First-principles data

crystal  space group  case  functional  remark  result  experiment
rhombohedral ordered MgS₀.₅Te₀.₅  R3̄m, rhombohedral  -  HSE06 hybrid DFT  -  atomic volume 22 Å³/atom  -
monoclinic Pb₂HgSn₃Se₆  C2/m, monoclinic  -  MACE-MPA-0 (machine-learned potential)  -  atomic volume 29 Å³/atom  -
hexagonal Sr₂CaI₆  P6̄2m, hexagonal  -  DFT-LDA  -  conduction-band effective mass 0.43 m₀  -
hexagonal diamond Si  P63/mmc  +3% biaxial strain in the (10-10) plane  WC  -  atomic volume 21 Å³/atom  unstrained Si (Fd-3m): volume = 20.02 Å³/atom (diffraction)
monoclinic Hf₃SnSe₆Te₂  P2/m, monoclinic  -  r2SCAN+D3(BJ)  -  atomic volume 28 Å³/atom  -
orthorhombic In₂Ga₃P₃Se₃  Pmm2, orthorhombic  -  HSE06 hybrid DFT  doubtful: it includes the strain energy of another functional's geometry  formation energy per atom -0.5 eV per atom  -
tetragonal BaMgAsBr  P4/nmm, tetragonal  -  HSE06 hybrid DFT  -  frequency of the lowest Γ-point optical mode (negative values denote imaginary frequencies) 41.63 1/cm  -
ZnSe  -  uniaxially strained by +3% along [001], zero transverse strain  r2SCAN+D3(BJ)-ATM  without LO-TO splitting  highest-frequency Γ mode without LO–TO splitting 199 1/cm  unstrained ZnSe (zincblende, F-43m): highest zone-centre phonon = 207 cm⁻¹ (Raman scattering)
tetragonal LiPtH  P4/mmm, tetragonal  -  BEEF-vdW  -  ρλ figure of merit for basal-plane transport 15.00 10⁻¹⁶ Ω m²; ρ_0 × λ (∥ c) 16.26 10⁻¹⁶ Ω m²; Poisson's ratio from the Hill-averaged bulk and shear moduli 0.301; polycrystalline longitudinal sound velocity 3.784 km s⁻¹; shear sound speed (polycrystalline) 2.019 km s⁻¹; Debye temperature (elastic) 307.6 K  -
tetragonal CuGaCl₄  I4̄, tetragonal  -  GGA-PBEsol  -  conduction-band effective mass 0.50 m₀  -
Al3InSe4  Pm-3m  +0.8% uniaxial strain along [110]  PET-MAD-S 1.6 (machine-learned potential)  without LO-TO splitting  highest-frequency Γ mode without LO–TO splitting 191 1/cm  -
rhombohedral SnPS₃  R3̄, rhombohedral  uniaxially strained by -3% along [112̄0], zero transverse strain  r2SCAN+rVV10  without LO-TO splitting  highest-frequency Γ mode without LO–TO splitting 572 1/cm  -
In4Sn3Pb  C222  -  GGA-PBEsol  -  atomic volume 27 Å³/atom  -
D022 TaAl₃  I4/mmm, tetragonal  biaxial ε_∥ = +2%, (001) plane  r2SCAN meta-GGA  -  cell length a 3.912 Å; c-axis lattice parameter 8.436 Å; theoretical density 6.736 g/cm3; mean nearest-neighbour (NN) spacing 2.767 Å; smallest first-neighbour distance of aluminum 2.767 Å; first-shell Al bond distance (max.) 2.877 Å  unstrained TaAl3 (D0_22 type, I4/mmm): a = 5.433 Å (larger face-centred cell); unstrained TaAl3 (I4/mmm): density = 7.02 g/cm³ (298 K)
AlB2-type CrB2  P6/mmm  +2.25% biaxial strain in the (11-20) plane  SOGGA  -  magnetic moment 0.2 μ_B/atom  -
B3 TiN  -  -  MEAM (force field)  -  atomic volume 9 Å³/atom  TiN (Fm-3m): volume = 9.49 Å³/atom (diffraction)
hexagonal ZnTe  P6₄22, hexagonal  uniaxial strain ε = +0.75% along [0001]  Stillinger-Weber (force field)  doubtful: it relaxed to a cell whose proportions differ from the given one's by over 8%  atomic volume 27 Å³/atom  unstrained ZnTe (F-43m): volume = 28.22 Å³/atom (diffraction)
orthorhombic In₂AlAs₃  C222₁, orthorhombic  -  HSE12  -  computed E_g 1.4 eV  -
rhombohedral AgBr₃  R3̄m, rhombohedral  -  r2SCAN0  -  computed lowest direct bandgap 2.342 eV  -
CaHfZrIr2  I-4m2  -  r2SCAN meta-GGA  -  atomic volume 22 Å³/atom  -
orthorhombic NbVN₂  Imm2, orthorhombic  uniaxial strain ε = +1.2% along [001]  vdW-DF-cx  -  average DOS within approximately ±0.2 eV of the Fermi level 0.157 states/eV per atom; Fermi velocity averaged over the Fermi surface 2.633 10⁵ m/s  -
rhombohedral Hf₂Mo₃Pt  R3̄m, rhombohedral  using the Hf₂Ta₃Pt cell parameters  HSEsol  without LO-TO splitting  highest-frequency Γ mode without LO–TO splitting 253 1/cm  -
rhombohedral ordered Ga₀.₂₅Al₀.₇₅As₀.₂₅Sb₀.₇₅  R3m, rhombohedral  -  GGA-PBEsol  -  Debye temperature (elastic) 291.2 K  -
tetragonal SrCr₂C₂  I4/mmm, tetragonal  biaxial ε_∥ = +1%, (001) plane  HSE06 hybrid DFT  -  atomic volume 15 Å³/atom  -